DFT-r2SCAN run on Cs2TlNiF6 (space group Fm-3m), at 15 GPa finished: magnetization M = 0.11 μB/atom
PET-MAD-S 1.6 (machine-learned potential) run on Au5Sn (space group R32) finished: formation energy = 0.00 eV/atom [measured: formation enthalpy = -34.8 kJ/mol (ζ′, hcp)]
rSCAN run on tetragonal TaP (space group I4_1md, tetragonal) (remark: doubtful: it includes the strain energy of another functional's geometry) finished: energy relative to the WC-type phase = -6.08 meV/atom
WC run on hexagonal ZrN (space group P6_3/mmc, hexagonal), -4.5% equibiaxial strain in (0001) finished: volume = 11.2 Å3/atom [measured: unstrained ZrN (Fm-3m): volume = 11.99 Å³/atom (diffraction)]
DFT-PBEsol run on tetragonal Sn2HfTiO6 (space group I4mm, tetragonal) finished: theoretical density = 7.083 g/cm^3, mean nearest-neighbor separation = 2.009 angstrom, cell parameter a = 5.580 angstrom, unit-cell parameter c = 8.429 angstrom, average nearest-neighbor distance at the 8-coordinate Sn site = 2.629 angstrom
MACE-MPA-0 (machine-learned potential) run on rhombohedral PtCo3GeS2 (space group R-3m, rhombohedral) finished: formation energy = -0.09 eV/atom
DFT-PBE run on orthorhombic ScGaTe2H2 (space group Pmm2, orthorhombic) finished: volume = 19.4 Å3/atom
DFT-PBEsol run on rhombohedral GeSc2Te4 (space group R-3m, rhombohedral) finished: formation energy = -0.29 eV/atom